First-principles data

ThNF [R-3m, No. 166] was studied in HSE06, where its cell parameter a equals 3.997 Å, its cell length c equals 20.31 Å, its ρ equals 9.400 g/cc, its average nearest-neighbor distance ⟨dNN⟩ equals 2.434 Å, its minimum first-shell coordination distance d_min of F equals 2.610 Å and its first-shell F bond distance (max.) equals 2.912 Å. In the lab, ThNF (R-3m) shows a = 4.009, c = 20.229 Å.
ordered AlP0.6Sb0.4 [R3m, No. 160] (biaxial ε∥ = -3%, (10-10) plane) was studied in PBEsol, where its cell volume per atom equals 22.8 Å³/atom.
Within LDA, Mg2TiZn6 [P6/mmm, No. 191] is found to have a heat of formation of -0.14 eV/atom.
Nb8AlGaGe2 [P422] was studied in AM05, where its heat of formation equals -0.36 eV/atom.
Within HISS, RbCdClBr2 [P21/m] (+1.5% biaxial strain in the (001) plane, other dimensions held) is found to have a calculated electronic band gap of 4.77 eV.
Ti3Ir2Pt [P4/mmm, No. 123] (biaxial ε∥ = +2.4%, (001) plane) was studied in HISS+SOC, where its density of states N(E) averaged over approximately EF ± 0.2 eV equals 0.710 states/eV per atom, its strain energy per atom equals 23.83 meV atom⁻¹ and its mean biaxial stress (tension positive) equals 7.848 GPa.
LuZr3 [P4/mmm, No. 123] was studied in r²SCAN, where its ρ equals 7.544 g/cc, its average nearest-neighbor distance ⟨dNN⟩ equals 3.188 Å, its cell parameter a equals 3.188 Å, its cell length c equals 9.718 Å and its mean distance d_avg of the 12 nearest atoms from the Lu site equals 3.359 Å.
Within SevenNet-0 (machine-learned potential), Ta3V2N5 [P-6m2] is found to have a compression modulus of 281 GPa.
Within PET-OMat-S (machine-learned potential), Cu2GaSbSe4 [I-42m, No. 121] (remark: without LO-TO splitting) is found to have a maximum zone-center phonon frequency (no LO-TO splitting) of 217 cm⁻¹.
Within HSE06, ordered Ta0.5Nb0.5Co3 [Fm-3m, No. 225] (under biaxial strain of +3% in the (110) plane, other dimensions fixed) is found to have a calculated electronic band gap of 0.00 eV.
Within PBEsol, Co2B [I4/mcm, No. 140] (at 8 GPa) is found to have a magnetization M of 0.56 μB/atom. Experimentally, Co2B (I4/mcm) at ambient pressure has a saturation moment per atom of 0.507 μB (printed per 3d atom).
Within PBEsol, K3Sc2AlSb3H3 [R3, No. 146] is found to have a compression modulus of 21 GPa.
Within LDA, BaSe [P63/mmc, No. 194] is found to have a cell volume per atom of 33.9 Å³/atom. As measured, BaSe (Fm-3m) has a volume of 35.94 Å³/atom (diffraction).
Within LDA, Sc5AlN6 [Pmmm, No. 47] (remark: doubtful: it includes the strain energy of another functional's geometry) is found to have a heat of formation of -2.16 eV/atom.
Zr4GaN2S [P-6m2, No. 187] was studied in PBEsol, where its stiffness matrix element C33 equals 278.2 GPa, its stiffness matrix element C44 equals 124.6 GPa, its Poisson's ratio (Hill) equals 0.269, its polycrystalline longitudinal sound velocity equals 6.562 km/s, its polycrystalline transverse sound velocity equals 3.689 km/s and its θD from elastic constants equals 493.9 K.
Within HSE06, BeZn3SeTe2S [Pmm2, No. 25] is found to have a polycrystalline longitudinal sound velocity of 4.489 km/s, a polycrystalline transverse sound velocity of 2.501 km/s and a θD from elastic constants of 289.6 K.
Rb2Ge2SbBi [Cm] was studied in HSE06, where its cell volume per atom equals 35.2 Å³/atom.
Li6BiSb [P4/mmm] (1 + 1 superlattice) was studied in HSE06, where its calculated electronic band gap equals 0.83 eV.
YScIn2N4 [I4/mmm] (at 8 GPa) was studied in PBEsol (remark: without LO-TO splitting), where its maximum zone-center phonon frequency (no LO-TO splitting) equals 514 cm⁻¹.
Within r2SCAN+D3(BJ), BaB2HfO6 [R-3c, No. 167] is found to have a calculated electronic band gap of 5.40 eV.
Sr3STe2 [P-3m1, No. 164] was studied in M08-HX, where its calculated electronic band gap equals 4.36 eV.
CdSiN2 [I-42d, No. 122] (at 20 GPa) was studied in HSE06, where its calculated Eg (direct) equals 4.121 eV.
Within rVV10, BiInSb2Se6 [Cm, No. 8] (remark: doubtful) is found to have a mh* (harmonic average over directions) of 0.327 m_0.
ordered Cd0.6Zn0.4S0.8Se0.2 [R3m, No. 160] was studied in SG4, where its calculated Eg (direct) equals 0.727 eV.
In3GaAl2N6 [P3m1] (+2.4% biaxial strain in the (0001) plane, other dimensions held) was studied in PET-OMAD-S (machine-learned potential), where its strain energy per atom equals 15.88 meV atom⁻¹ and its mean biaxial stress (tension positive) equals 7.670 GPa.
Within LAK, CsNCO [R3m, No. 160] is found to have a cell volume per atom of 26.3 Å³/atom.
CuAl2PS2 [I-4m2, No. 119] was studied in TASK, where its CBM effective mass equals 0.49 m_0.
InGaO3 [R3c] (+0.75% biaxial strain in the (0001) plane) was studied in HSE06, where its calculated Eg (direct) equals 3.416 eV. In experiments on unstrained InGaO3 (β-Ga2O3 type, C2/m), the band gap is 3.3 eV (approximate).
Within HSE06, Sr2LaNbO6 [C2/m, No. 12] is found to have a calculated electronic band gap of 4.72 eV.
CoNi5 [P4/mmm, No. 123] (under uniaxial strain of +1.6% in the [110] direction) was studied in PBEsol, where its cell volume per atom equals 10.4 Å³/atom.
Within OFR2, TiTaGe [I4/mmm, No. 139] is found to have a cell volume per atom of 16.8 Å³/atom.
Within HSE06, SrCaNCl [R-3m, No. 166] is found to have a lowest zone-center optical phonon frequency (negative if imaginary) of 51.26 cm⁻¹.